DFT results

When Cd0.25Zn0.75O (alloy, P63mc) is measured, the band gap is 2.46 eV (film, near-band-edge luminescence). Calculations on tetragonal ordered Cd0.25Zn0.75O (P-4m2) (-2.25% (001) biaxial strain) with HSE06 yield a calculated band gap of 1.77 eV.